Simulation summary

LC-ωPBE predicts that copper metavanadate (CuV2O6) in P-1, No. 2 (remark: doubtful: the cell's symmetry or starting geometry may have kept it from a lower structure) has a theoretical E_g of 8.46 eV.
rVV10 gives CH4P2Te in P21212, No. 18 (at 0.5 GPa) (remark: doubtful: the gap is so narrow that the bands may be crossed or inverted) a theoretical E_g of 0.13 eV.
PBEsol+D3(BJ) predicts that TeAsI in P3m1 has a theoretical E_g of 0.90 eV.
hybrid DFT (HSE06) predicts that La4Pd3Rh in P-1, No. 2 ((001)-plane biaxial strain: +2%) has a theoretical E_g of 0.00 eV.
HISS gives PuPt3 in P4/mmm (remark: not the ground state) a theoretical E_g of 0.00 eV. Measurements on PuPt3 (AuCu3 type, Pm-3m) find a band gap of 0 eV (metallic, no gap).
r2SCANh predicts that LaPS in Pnma, No. 62 (+1.5% uniaxial strain parallel to [100]) has a theoretical E_g of 0.88 eV.
HSE06@PBE gives Sn5Ge3O8 in P4mm, No. 99 ((001)-plane biaxial strain: -0.75%) a theoretical E_g of 0.58 eV.
hybrid DFT (HSE06) gives SrPbSSe in R3m, No. 160 a theoretical E_g of 2.30 eV.
evGW0@r2SCAN gives calcium thioaluminate (CaAl2S4) in I422, No. 97 a theoretical E_g of 5.77 eV. In experiments on CaAl2S4 (Fddd), the band gap is 4.83 eV (single crystal, 13 K, optical absorption).
DFT-LDA gives FeRhPd2 in P4/mmm, No. 123 (up-up-down magnetic order) a theoretical E_g of 0.00 eV.
hybrid DFT (HSE06) predicts that Mg2Pb2SnSe5 in I4/mmm (at 8 GPa) has a theoretical E_g of 0.19 eV.
HSEsol predicts that Ge3As2Sb in C2/m, No. 12 ((001)-plane biaxial strain: -1.5%) has a theoretical E_g of 0.49 eV.
evGW0@r2SCAN gives Rb2HgSe2 in C2/m, No. 12 (same cell size and shape as Cs2HgSe2) a theoretical E_g of 3.47 eV.
PBEsol+DMFT predicts that Ti3VSe3Te5 in P3m1, No. 156 has a theoretical E_g of 0.00 eV.
DFT (PBEsol) predicts that cubic hafnium(IV) nitride in I-43d, No. 220 (+1.2% uniaxial strain parallel to [111]) has a theoretical E_g of 1.01 eV. When unstrained Hf3N4 (I-43d) is measured, the band gap is 2.05 eV (soft X-ray absorption and emission spectroscopy).
DFT (r2SCAN) gives AuCuGaAl in F-43m, No. 216 a theoretical E_g of 0.00 eV.
hybrid DFT (HSE06) gives XA-type Fe2CoSi ((001)-plane biaxial strain: +2%) a theoretical E_g of 0.00 eV.
hybrid DFT (HSE06) predicts that bismite (bismuth oxide) has a theoretical E_g of 3.31 eV. As measured, it has a band gap of 2.85 eV (α, monoclinic).
DFT (PBEsol) gives Sc3HfCo4 in Pmmm a theoretical E_g of 0.00 eV.
hybrid DFT (HSE06) gives SnGe3STeSe2 in Pm, No. 6 (ordered Pm structure with 46% unlike-atom pairs) (remark: doubtful: the cells may differ in a second way, such as a distortion that only some of them made, so their differences needn't come from the stated change) a theoretical E_g of 0.18 eV.
hybrid DFT (HSE06) predicts that SrPt2PbGe in P4/nmm has a theoretical E_g of 0.00 eV.
MS0 predicts that C14H4Se12 in P-1, No. 2 has a theoretical E_g of 1.30 eV.
hybrid DFT (HSE06) gives Si2GeSn in P2/m, No. 10 ((010) plane strained biaxially by +1.5%, remaining dimensions unchanged) (remark: doubtful: the step to a band edge, which was taken from another method's bands, may not hold here) a theoretical E_g of 0.00 eV.
DFT (PBEsol) gives Zr3PdSi3 in C2/m, No. 12 ((001)-plane biaxial strain: +1.5%) a theoretical E_g of 0.00 eV.
r2SCAN+rVV10 gives CaV2O6 in P-31m (on the lattice of SrV2O6) a theoretical E_g of 2.05 eV.
DFT (PBEsol) gives BaLaO6I in P312 (on the lattice of BaLuO6I) a theoretical E_g of 2.39 eV.
HISS gives BST50 (BaSrTi2O6) in R3m, No. 160 a theoretical E_g of 4.34 eV. In experiments on Ba0.5Sr0.5TiO3 (alloy, Pm-3m), the optical gap is 3.2 eV (film, spin-coated at 8000 rpm on Si, annealed at 850 C, Tauc plot from reflectance).
r2SCAN+D3(BJ) predicts that C10H8N2O2S in P-1, No. 2 has a theoretical E_g of 2.45 eV.
hybrid DFT (HSE06) predicts that KBaP in F-43m, No. 216 ((110)-plane biaxial strain: +2.4%) has a theoretical E_g of 1.67 eV.
GW (G0W0 from HSE06) gives Au2ZnSiS3Se in Cm, No. 8 a theoretical E_g of 2.11 eV.
DFT (PBEsol) predicts that Y2Pt4ZnGa3 in P-4m2, No. 115 (-3.6% uniaxial strain parallel to [110]) has a theoretical E_g of 0.00 eV.
optB86b-vdW predicts that Zr2CoNiSi2 in C2/m, No. 12 (+1.5% strain along the [100] axis, no transverse cell relaxation) has a theoretical E_g of 0.00 eV.